DFT results

Within r2SCAN meta-GGA, a (110) slab of full-Heusler TiMn2Al (8.3 Å film) (remark: doubtful) is found to have a net magnetization of 1.19 μ_B/atom.
Within BLYP, neutral antisite Rb on the Ag sublattice (Rb_Ag) in monoclinic Cs3RbAg2P2 (#6) (32-atom cell, from the pure elements) (remark: doubtful: it includes the strain energy of another functional's geometry) is found to have an E_form of 2.03 eV.
orthorhombic Ag2SnSe3 (#44) was studied in DFT (PBEsol), where its DOS within ~0.2 eV of E_F equals 0.122 states/eV per atom.
monoclinic HfTiSSe2Te (#6) was studied in r2SCAN+D3(BJ), where its DOS within ~0.4 eV of E_F equals 0.233 states/eV per atom and its ΔE_mix vs. Pm Hf2SSe2Te and Pm Ti2SSe2Te equals 3.512 meV per atom.
Within DFT (PBEsol), the (100) surface of Ga7Al3 (C2/m) (22.2 Å film) (remark: doubtful) is found to have a DOS within ~0.2 eV of E_F of 0.360 states/eV per atom.
Bi on the Te site (Bi_Te) (site 2 of 2) in orthorhombic TeS (#19) (1 in 16) was studied in r2SCAN+D3(BJ)-ATM, where its calculated largest energy gap near the Fermi level equals 0.819 eV and its calculated energy gap between occupied and unoccupied states equals 0.000 eV.
Within r2SCAN meta-GGA, MgZn2-type ScTc2 is found to have a volume of 16.8 Å^3/atom.
monoclinic Ca4Rh2Zn3 (#12) was studied in PET-OMat-S (machine-learned potential), where its volume equals 23.8 Å^3/atom.
rhombohedral LaTlSeTe (#160) was studied in HSE06 hybrid DFT, where its lattice parameter a equals 4.534 Å, its length of lattice vector c equals 23.81 Å, its mass density equals 6.461 g/cm³, its mean nearest-neighbour (NN) spacing equals 3.168 Å and its smallest interatomic separation equals 3.007 Å.
Within DFT (PBEsol), Ta substituting for Zr in ZrAg2 (I4/mmm) (1 in 9) is found to have a DOS within ~0.4 eV of E_F of 0.542 states/eV per atom.
A (111) slab of cubic Sc6Al2O (#225) (10.1 Å film) was studied in r2SCAN meta-GGA, where its mean nearest-neighbour (NN) spacing equals 2.391 Å, its film thickness (nucleus to nucleus) equals 7.740 Å and its smallest interatomic separation equals 2.180 Å.
trigonal Sc3NiAu2 (#164) was studied in SevenNet-0 (machine-learned potential), where its lowest zone-center optical phonon frequency (negative if imaginary) equals -28.14 cm-1.
When undoped HZn2BO4 (P21) is measured, the band gap is 5.33 eV (powder, 295 K, diffuse reflectance). Fe on the Zn site (Fe_Zn) (site 2 of 2) in monoclinic HZn2BO4 (#4) (1 in 8) was studied in HSE12s, where its calculated largest energy gap near the Fermi level equals 3.164 eV, its calculated energy gap between occupied and unoccupied states equals 3.164 eV, its total magnetic moment per cell equals 4 μB and its maximum local spin moment equals 3.528 μB.
A (101) slab of tetragonal Ta4FeRh (#124) (7.8 Å film) was studied in optB86b-vdW, where its electron work function equals 4.49 eV.
Within DFT (PBEsol), orthorhombic YSc4Hf (#38) is found to have a DOS within ~0.4 eV of E_F of 1.497 states/eV per atom.
Within HSE06 hybrid DFT, a (11-20) slab of rhombohedral CrTiSiN (#160) (8.7 Å film) is found to have a net magnetization of 0.74 μ_B/atom.
A (110) slab of orthorhombic GdRhSi (#62) (3.7 Å film) was studied in DFT (PBEsol), where its surface energy per unit area equals 1.78 J/m².
Within EAM (force field), Au5CuNi3 (Fmm2) is found to have a volume of 14.6 Å^3/atom.
Cl on the Se site (Cl_Se) in tetragonal Ga2Se2Te (#109) (1 in 12) was studied in HSE06 hybrid DFT (remark: doubtful: it includes the strain energy of another functional's geometry), where its substitutional energy equals 1.17 eV.
A neutral Pt vacancy (site 1 of 5) in MgHfPt14 (P4/mmm) (32-atom cell) was studied in DFT (PBEsol), where its DOS within ~0.4 eV of E_F equals 1.056 states/eV per atom.
Within HISS, a (11-20) slab of trigonal Th2N2Se (#164) (4.0 Å film) is found to have a calculated bandgap energy of 2.66 eV.
The (110) surface of Sr2Ta2O7 (C2/m) (11.2 Å film) was studied in HSE12s+SOC (remark: doubtful: it includes the strain energy of another functional's geometry), where its surface energy per unit area equals 0.59 J/m².
Within DFT-LDA, monoclinic Cs2Cd2OSe2 (#12) is found to have a calculated bandgap energy of 1.30 eV.
The (010) surface of KNa2P (Pmmn) (12.8 Å film) was studied in vdW-DF3-opt2, where its electron affinity equals 2.59 eV.
Zn4SeSTe2 (I-4) was studied in DFT (PBEsol), where its longitudinal wave speed c_L in a polycrystal equals 4.224 km s⁻¹, its S-wave velocity of the polycrystalline material equals 2.253 km s⁻¹ and its Debye temperature derived from elastic moduli equals 259.3 K.
Within DFT (PBEsol), Zr on the Cu site (Zr_Cu) in chalcopyrite CuInS2 (#122) (1 in 8) (remark: doubtful) is found to have a substitutional energy of 0.64 eV.
A (100) slab of tetragonal Cu2MnSiS4 (#121) (7.9 Å film) was studied in HISS, where its maximum local spin moment equals 4.369 μB.
Within vdW-DF2, a (001) slab of monoclinic Co5Ni2 (#12) (10.8 Å film) is found to have a DOS within ~0.2 eV of E_F of 1.109 states/eV per atom, a spin polarisation in the vicinity of the Fermi level of -69.56 % and a maximum local spin moment of 1.905 μB.
Experimentally, Mg3BN3 (P63/mmc) has a volume of 12.46 Å³/atom (diffraction). Within r2SCAN meta-GGA, tetragonal Mg3BN3 (#123) is found to have a volume of 10.6 Å^3/atom.
A (010) slab of monoclinic Cs2CdAsH (#11) (4.5 Å film) was studied in r2SCAN meta-GGA, where its surface energy per unit area equals 0.26 J/m².
Cu2HgBr3I (P1) was studied in HSE12, where its calculated largest energy gap near the Fermi level equals 2.051 eV and its calculated energy gap between occupied and unoccupied states equals 2.051 eV.
SrTaNO2 (I4cm) was studied in r2SCAN meta-GGA, where its lattice parameter a equals 5.582 Å and its length of lattice vector c equals 8.456 Å.